* Ba2AuO2Br [R-3m]: r2SCAN+rVV10 formation energy -2.2 eV per atom
* Ba2S6SnTi [P-3m1, no. 164]: r2SCAN+rVV10 volume 24 Å³ per atom
* MgSO4·5H2O [P-1, no. 2]: r2SCAN+D3 computed least direct gap 6.19 eV
* rock salt AgBr [Fm-3m, no. 225]: rev-vdW-DF2 computed band gap 0.6 eV; vs experiment: band gap 2.5 eV (powder, UV-vis diffuse reflectance)
* CoHf4Ni [I422, no. 97]: r²SCAN density 12.86 g/cm³, energy above competing phases 47 meV/atom, cohesive energy 6.06 eV/atom, states at Fermi level 0.63 per eV per atom
* BaN3U [Pm-3m, no. 221]: PBE density 8.48 g/cm³, energy above competing phases -8 meV/atom, cohesive energy 5.80 eV/atom, states at Fermi level 0.63 per eV per atom
* Ba2CaOsO6 [Fm-3m]: r²SCAN energy given off on taking up CO2 1.39 eV per molecule, mass that the first step takes up as CO2 14.6 %
* Se4TaTl3 [P-43m, no. 215]: HSEsol volume 59 Å³ per atom